First-principles data

When In3N4Sc in P-43m (with the lattice vectors of Y3ScN4) is calculated with r2SCAN, the calculated direct gap E_g,dir is 0.995 eV.
When Al2GaInO6 in R3 is calculated with HSE06@PBE, the calculated direct gap E_g,dir is 5.032 eV.
We ran LDA on AlIn3N7Sc3 in Cm and found that its calculated direct gap E_g,dir is 1.265 eV.
We ran optB88-vdW on Mo2S3Se in P3m1 (uniaxial strain ε = -0.5% along [1-100]) and found that its calculated direct gap E_g,dir is 1.340 eV.
We ran MS2 on indium orthoniobate (InNbO4) in Cmmm ((001) biaxial strain, ε_∥ = +2%, ε_⊥ = 0) and found that its calculated direct gap E_g,dir is 2.281 eV.
When Bi2OTe2 in P4/nmm is calculated with HSE06@PBE, the calculated direct gap E_g,dir is 1.032 eV.
We ran HSE06@PBE on Mg2SSe5Zn4 in P3m1 and found that its calculated direct gap E_g,dir is 2.453 eV.
We ran PBE0@PBE on Mg3S4Zn in Cm and found that its calculated direct gap E_g,dir is 4.705 eV.
We ran PBE on caesium hexafluoroarsenate (CsAsF6) in R-3 and found that its calculated direct gap E_g,dir is 5.949 eV.
In the lab, unstrained RbBr (rocksalt, Fm-3m) shows a band gap of 7.4 eV. When RbBr in Fm-3m (on the lattice of RbI) is calculated with GW (G₀W₀@LDA), the calculated direct gap E_g,dir is 6.357 eV.
When F3La2Lu2N3 in Pm (+1% (001) biaxial strain) is calculated with PBEsol, the calculated direct gap E_g,dir is 1.966 eV.
Measurements on unstrained HfO2 (phase not stated) find a smallest direct gap of 5.9 eV. We ran HSE06@PBE on hafnium dioxide (HfO2) in P4_2/nmc (-3% (001) biaxial strain) and found that its calculated direct gap E_g,dir is 6.561 eV.
When K2PdCl4 (P4/mmm) is measured, the optical gap is 1.83 eV (single crystal, 8 K, optical absorption). We ran WC on K2PdCl4 in P4/mmm and found that its calculated direct gap E_g,dir is 1.478 eV.
We ran GW (G₀W₀@PBE) on GeSeSnTe in Pmn2_1 (uniaxial strain ε = +0.75% along [100]) and found that its calculated direct gap E_g,dir is 0.725 eV.
We ran LDA on a two-dimensional crystal of MoO6W (remark: doubtful: the gap is so narrow that the bands may be crossed or inverted) and found that its calculated direct gap E_g,dir is 0.885 eV.
When Mo3Se6Te2W in P3m1 (uniaxial strain ε = +2% along [1-100]) is calculated with LAK, the calculated direct gap E_g,dir is 0.972 eV.
Measurements on GaHO2 (α, orthorhombic, Pnma) find an optical gap of 5.27 eV (direct allowed, sol-gel film on quartz annealed at 300 C, UV-VIS absorption). We ran HSE06@PBE on GaHO2 in P2_13 and found that its calculated direct gap E_g,dir is 3.975 eV.
When hexagonal pearl ash (uniaxial strain ε = +1.5% along [0001]) is calculated with HSE06@PBE, the calculated direct gap E_g,dir is 5.019 eV.
In the lab, unstrained LaCuOSe (ZrCuSiAs type, P4/nmm) shows a band gap of 2.8 eV. When lanthanum copper oxyselenide (LaCuOSe) in P4/nmm (+3% (001) biaxial strain) is calculated with HSE03, the calculated direct gap E_g,dir is 2.414 eV.
In the lab, unstrained AlSb (F-43m) shows a smallest direct gap of 2.22 eV. When aluminium antimonide (AlSb) in F-43m (+3% (111) biaxial strain) is calculated with PBE, the calculated direct gap E_g,dir is 0.725 eV.
When In3Ga2AlN6 in Cm is calculated with PBE, the calculated direct gap E_g,dir is 0.560 eV.
Measurements on unstrained LaAlO3 (perovskite, R-3c) find a band gap of 5.6 eV. We ran PBE on rhombohedral perovskite lanthanum aluminum oxide (+1% (0001) biaxial strain) and found that its calculated direct gap E_g,dir is 3.969 eV.
In the lab, unstrained SiC (3C, F-43m) shows a smallest direct gap of 6.0 eV (298 K). When 4H-SiC in P63mc (-1.2% biaxial strain in the (0001) plane) is calculated with GFN1-xTB (tight binding), the calculated direct gap E_g,dir is 3.087 eV.
Measurements on SnS (Pnma) find a smallest direct gap of 1.3 eV (orthorhombic, approximate). When SnS in Pnma is calculated with PBEsol, the calculated direct gap E_g,dir is 0.776 eV.